1. CaC2 [I4/mmm]: PBEsol calculated E_g (direct) 2.167 eV
2. Cs3AlF6 [I4/mmm]: rSCAN calculated E_g (direct) 6.495 eV
3. CdP2 [Pna2_1], +1% biaxial strain in the (100) plane: HSE12 calculated E_g (direct) 2.575 eV; vs experimental value: unstrained CdP2 (P43212): band gap = 2.02 eV (single crystal, 293 K)
4. Hg4SnTe4Se [Cm]: HSEsol calculated E_g (direct) 0.897 eV
5. AgCdSbS4 [I-4]: RS-DDH calculated E_g (direct) 2.363 eV
6. ZrSi3O8 [Cmmm]: QSGW calculated E_g (direct) 6.389 eV
7. Cs2SCl4Br2 [I4/mmm]: r2SCAN calculated E_g (direct) 2.334 eV
8. LiNCO [Cmcm]: HSE06+D3 calculated E_g (direct) 7.035 eV
9. KScSeTe [R3m]: LDA calculated E_g (direct) 1.284 eV
10. K3BiAs6Se12 [P-3]: TM calculated E_g (direct) 1.606 eV
11. C6H16B2Cl4N2 [P-1], +4.5% biaxial strain in the (001) plane: r2SCAN+D3(BJ)-ATM calculated E_g (direct) 6.497 eV
12. SrCl2 [P63/mmc]: DD-RSH-CAM calculated E_g (direct) 6.337 eV; vs experimental value: SrCl2 (Fm-3m): band gap = 7.5 eV (Cl K and L2)
13. PbCdF4 [C2/m], on the lattice of PbCuF4: HSE06 calculated E_g (direct) 5.279 eV, m_h* (harmonic average over directions) 3.229 m_e
14. ordered Cu2GeTe0.5S0.5Se2 [Cm], -3% biaxial strain in the (010) plane: r2SCAN+D3(BJ) calculated E_g (direct) 0.277 eV
15. wurtzite ZnO: LDA (VWN) calculated E_g (direct) 0.727 eV; vs experimental value: band gap = 3.2 eV (300 K)
16. ordered Al0.5Ga0.5Se [Cm], on the lattice of AlGaTe2: rVV10 (remark: doubtful: the gap is so narrow that the bands may be crossed or inverted) calculated E_g (direct) 0.147 eV
17. NaAlW2O8 [P-3m1], on the lattice of InAlW2O8: r2SCAN calculated E_g (direct) 5.016 eV
18. MgGeF6 [P-31c], on the lattice of MgTiF6: SCAN calculated E_g (direct) 6.588 eV
19. BeO [P4_2/mnm], -3% uniaxial strain along [100]: r2SCANh calculated E_g (direct) 9.156 eV; vs experimental value: unstrained BeO (wurtzite, P63mc): band gap = 10.6 eV
20. Al2Se3 [Pna2_1]: evGW0@r2SCAN calculated E_g (direct) 2.126 eV; vs experimental value: Al2Se3 (defect wurtzite, P63mc): band gap = 3.1 eV (300 K)
21. KC2N2I [C2/m], +1% uniaxial strain along [010]: HSE06 calculated E_g (direct) 6.091 eV
22. C4H9N7 [P21/m], at 8 GPa: HSE06+D3(BJ) calculated E_g (direct) 5.726 eV
23. Mg2SnZnSe4 [C2/m]: HSE06 calculated E_g (direct) 1.925 eV
24. C10H10Br2O2 [Cc]: r2SCAN+rVV10 calculated E_g (direct) 1.924 eV